Calculated properties

Within PBE, Hf2ZrSnO8 (space group Pmm2) is found to have a volume of 11.5 Å³ per atom.

Within PBEsol+D3, rhombohedral ordered In₀.₅Ga₀.₂₅Al₀.₂₅As (space group R3m) (-2.25% strain applied along the [0001] axis) (remark: doubtful: the gap is so narrow that the bands may be crossed or inverted) is found to have a theoretical band gap of 0.12 eV.

Within PBE, tetragonal Pb₃ZrTi₂O₉ (space group P4mm) (uniaxial strain ∥ [001]: +2.4%, transverse dimensions constant) is found to have a hole mass (harmonic mean over directions) of 0.681 m_e, an energy relative to the unstrained cell of 0.945 meV/atom and a uniaxial stress, positive in tension of 0.889 GPa.

Within PBE, trigonal zinc silicon nitride (ZnSiN₂) (space group P3m1) is found to have a bulk modulus of 168 GPa.

Within r²SCAN, Sr2CaF6 (space group Immm) (at 10 GPa) (remark: doubtful) is found to have a hole mass (harmonic mean over directions) of 2.417 m_e.

Within PBE, orthorhombic MgAu₂SiS₄ (space group Pmn2₁) is found to have a density of 5.099 g/cm³, a mean distance to the nearest neighbour of 2.244 Å, a lattice constant a of 7.736 Å, a lattice constant b of 7.505 Å, a lattice constant c of 6.446 Å and a mean distance from the Au site to its 4 nearest neighbours of 2.618 Å.

Within PBE, β-nickel monoaluminide ((110) plane strained biaxially by -2%) is found to have a density of states within about 0.2 eV of the Fermi level of 0.415 states/eV per atom, a mean Fermi velocity of 7.004 10⁵ m/s, an energy relative to the unstrained cell of 10.99 meV/atom and a mean in-plane stress, positive in tension of -7.548 GPa.

Within PBE, Ruddlesden-Popper Sr2TiO4 (space group I4/mmm) is found to have a volume of 14.1 Å³ per atom. Experiment gives it a volume of 13.58 Å³/atom (diffraction).

Within rev-vdW-DF2, Pb4SSe2Te (space group Pm) is found to have a density of 7.835 g/cm³, a mean distance to the nearest neighbour of 2.972 Å, a lattice constant a of 4.414 Å, a lattice constant b of 4.387 Å, a lattice constant c of 12.55 Å and a β of the conventional cell of 90.36 °.

orthorhombic ordered W₀.₅Mo₀.₅ (space group Cmmm) (+1.6% strain applied along the [001] axis) was studied in AM05 (remark: doubtful), where its energy relative to the unstrained cell equals 4.345 meV/atom.

tetragonal NaGa₄ (space group I4/mmm) (+0.5% strain applied along the [001] axis) was studied in PBEsol, where its mean transverse strain equals -0.116 %.

Ca2Pb3Ge3 (space group P-4m2) was studied in PBEsol, where its formation energy equals -0.27 eV per atom.

Within PW91, trigonal SnPb₉Si₆ (space group P3m1) is found to have a density of states within about 0.4 eV of the Fermi level of 0.355 states/eV per atom.

monoclinic In₅GaSb₆ (space group Pm) (-1.2% strain applied along the [010] axis) was studied in PBEsol (remark: doubtful), where its energy relative to the unstrained cell equals 0.567 meV/atom.

A sheet of NbSe2 was studied in PW91, where its density of states within about 0.2 eV of the Fermi level equals 0.914 states/eV per atom.

A sheet of molybdenum diselenide (MoSe₂) was studied in revPBE, where its electron affinity equals 3.89 eV.